First-principles data

formula & space group & system & theory & result & measured \\
\hline
Y3GeS2 & Immm & - & r2SCAN meta-GGA & theoretical energy band gap 0.00 eV & - \\
AgNi4O5 & C2/m & - & r2SCAN meta-GGA & total magnetic moment per atom 0.00 μB/atom & - \\
GeTe2Se2S6O18F6 & P-1 & - & r2SCAN+D4 & volume per atom 16.6 Å^3/atom & - \\
InSi2P & Cmcm, #63 & - & r2SCAN+rVV10 & total magnetic moment per atom 0.00 μB/atom & - \\
Cu4Te5Se & Pmmn & (100) surface & r2SCAN meta-GGA & electron work function 5.06 eV & - \\
KNa5(O2)3 & Amm2, #38 & - & r2SCAN meta-GGA & theoretical density 2.64 g/cm^3; decomposition energy ΔEd (compound minus competing phases) 24 meV atom⁻¹; cohesive energy per atom 3.11 eV atom⁻¹ & - \\
Si2TeS & P1, #1 & temperature: 300 & Boltzmann equation in r2SCAN+rVV10 & isotropic average of the lattice thermal conductivity tensor at 300 K (Boltzmann transport, r2SCAN meta-GGA) 3.29 W/(m K); minimum principal component of κph(300 K) from the BTE at the r²SCAN level 0.82 W/(m K); lattice thermal conductivity anisotropy ratio κ_max/κ_min at 300 K (BTE, r2SCAN) 6.37; r2SCAN BTE mode-averaged phonon linewidth normalized by frequency at 300 K 1.13 %; wave-like tunneling fraction of the lattice thermal conductivity at 300 K from the Boltzmann transport equation with r2SCAN 7.59 % & - \\
ReAlGe & P4/nmm, #129 & - & r2SCAN meta-GGA & volume per atom 14.3 Å^3/atom & - \\
BS & P63/mmc, #194 & carriers: electrons, per-atom: 0.05 & r2SCAN meta-GGA & r2SCAN superconducting transition temperature at a doping of 0.05 electrons per atom 28.5 K; anisotropic Tc at a doping of 0.05 electrons per atom (r2SCAN) 29.1 K; r2SCAN λep at 0.05 e⁻/atom doping 0.97; logarithmic average phonon frequency ω_log at a doping of 0.05 electrons per atom in r2SCAN 33.0 meV & - \\
Pb2FeTaO6 & I4mm, #107 & - & r2SCAN+U & maximum magnetic moment on an individual atom 3.86 Bohr magnetons; μ_0M_s 0.00 T; energy change from FM to the most stable non-FM ordering -11.7 meV per magnetic atom & Pb2FeTaO6 (alloy, R3m): ordered moment 3.08 μB (for Fe, 10 K, neutron powder diffraction) \\
Sb4As3Se & Pm & - & r2SCAN+rVV10 & total magnetic moment per atom 0.00 μB/atom & - \\
La3MgS4 & R-3m, #166 & - & Meep, on r2SCAN & 193 nm extinction ratio as a wire-grid polarizer 30.2 dB; transmission of the wire grid at 193 nm 27 % & - \\
calcite-type AlBO3 & R-3c & temperature: 300 & Boltzmann equation in the hybrid HSE06 & HSE06-BTE ⟨κl⟩ at 300 K 42.17 W/(m K); lattice thermal conductivity along the least conductive direction at 300 K (BTE, HSE06) 40.58 W/(m K); κL anisotropy (max/min) at 300 K from the HSE06 phonon BTE 1.06; HSE06-BTE average phonon linewidth normalized by frequency at 300 K 0.60 %; coherence (tunnelling) conductivity normalised to total κL at 300 K (HSE06 + BTE) 1.00 % & - \\
Sn4Se3S & Pm, #6 & - & r2SCAN+rVV10 & K0 31 GPa & - \\
RuVO4 & P21, #4 & double counting: following, bands: r2scan, kelvin: 600 & r2SCAN+DMFT at 600 K & relative change in resistivity for a tenfold reduction in the assumed scattering rate 39 %; κel (DMFT, PM phase, T = 600 K) 2.7 W/(m K) & - \\
orthorhombic MgGeN2 & Pna21, #33 & - & r2SCAN meta-GGA & lattice thermal conductivity along the a axis at 300 K from the Boltzmann transport equation with r2SCAN 62.50 W/(m K); lattice contribution to the thermal conductivity along b at 300 K (Boltzmann transport, r2SCAN meta-GGA) 66.06 W/(m K); c-axis lattice thermal conductivity at 300 K from the Boltzmann transport equation with r2SCAN 67.64 W/(m K); phonon MFP at 50% of cumulative κL at 300 K from the Boltzmann transport equation with r2SCAN 279.5 nm; average LTC at 300 K excluding isotope scattering, from r2SCAN Boltzmann transport calculations 72.20 W/(m K); four-phonon scattering rate of heat-carrying phonons normalized to their total rate at 300 K (Boltzmann equation, r2SCAN functional) 1.9 % & - \\